{"compound": "LaNi₂Ge₂", "space_group": "I4/mmm", "experiment": "a = 4.186, c = 9.904 Å (ThCr2Si2-type body-centred tetragonal, 300 K, powder XRD)", "method": "PBEsol", "cell length a [Å]": 4.154, "cell parameter along the c axis [Å]": 9.781, "crystallographic density Dx [g cm⁻³]": 7.903, "mean nearest-neighbour distance [Å]": 2.533, "shortest interatomic distance d_min [Å]": 2.364}
{"compound": "BaSb₂O₆", "space_group": "P3̄1m", "experiment": "a = 5.304, c = 5.76 Å (294 K, diffraction)", "method": "PBEsol", "cell length a [Å]": 5.340, "cell parameter along the c axis [Å]": 5.790}
{"compound": "InSbTe₃", "system": "nanosheet", "method": "PBEsol", "cell length a [Å]": 4.249, "b-axis lattice constant [Å]": 7.226, "vertical distance between the top and bottom atoms [Å]": 7.185}
{"compound": "shandite Ni₃Pb₂S₂", "experiment": "a = 5.576, c = 13.658 Å (β, shandite, 298 K, natural specimen, X-ray diffraction)", "method": "r²SCAN", "cell length a [Å]": 5.629, "cell parameter along the c axis [Å]": 13.59}
{"compound": "Bi₂Sb₂SeSTe₄", "system": "point defect Sn_Sb (site 2 of 2) in a sheet, 1 out of 4", "method": "PBE", "cell length a [Å]": 4.268, "b-axis lattice constant [Å]": 7.390, "vertical distance between the top and bottom atoms [Å]": 7.412, "doped-site bond distance d_avg, averaged over the 6 nearest neighbours [Å]": 3.101, "relative variation of the area per atom [%]": -0.092}
{"compound": "AuAlV₂O₇", "space_group": "C2", "method": "PBEsol", "cell length a [Å]": 7.086, "b-axis lattice constant [Å]": 7.909, "cell parameter along the c axis [Å]": 4.919}
{"compound": "In₂GaSb₃", "space_group": "P3m1", "system": "point defect Hg_In (site 2 of 2), 1 out of 8", "method": "PBEsol", "cell length a [Å]": 4.494, "cell parameter along the c axis [Å]": 11.12, "doped-site bond distance d_avg, averaged over the 4 nearest neighbours [Å]": 2.760, "change in cell volume per atom [%]": -0.624}
{"compound": "AgI", "space_group": "F4̄3m", "system": "point defect Mn_Ag, 1 out of 16", "method": "r²SCAN", "cell length a [Å]": 6.572, "doped-site bond distance d_avg, averaged over the 4 nearest neighbours [Å]": 2.734, "change in cell volume per atom [%]": -0.220}
{"compound": "C40 MoSi₂", "experiment": "a = 4.642 Å (CrSi2 type (C40), high-temperature), density = 6.29 g/cm³ (C40, hexagonal, X-ray)", "method": "PBE", "cell length a [Å]": 4.618, "cell parameter along the c axis [Å]": 6.613, "crystallographic density Dx [g cm⁻³]": 6.206, "mean nearest-neighbour distance [Å]": 2.571, "shortest interatomic distance d_min [Å]": 2.565}
{"compound": "wurtzite ZnSe", "space_group": "P6₃mc", "system": "point defect Sb_Se, biaxial ε∥ = +2% on (0001), doping level 1/18", "method": "PBEsol", "cell length a [Å]": 4.059, "cell parameter along the c axis [Å]": 6.510, "doped-site bond distance d_avg, averaged over the 4 nearest neighbours [Å]": 2.564, "change in cell volume per atom [%]": 0.788}
{"compound": "TaNbCN", "space_group": "R3m", "system": "point defect B_C, 1 out of 7", "method": "LDA", "cell length a [Å]": 3.118, "cell parameter along the c axis [Å]": 15.31, "doped-site bond distance d_avg, averaged over the 6 nearest neighbours [Å]": 2.179, "change in cell volume per atom [%]": 0.492}
{"compound": "Ge3Si7", "space_group": "Cm", "system": "Al substituting for Si (site 6 of 7), 1 in 21", "method": "LDA", "cell length a [Å]": 12.85, "b-axis lattice constant [Å]": 3.868, "cell parameter along the c axis [Å]": 9.474, "doped-site bond distance d_avg, averaged over the 4 nearest neighbours [Å]": 2.417, "change in cell volume per atom [%]": 0.875}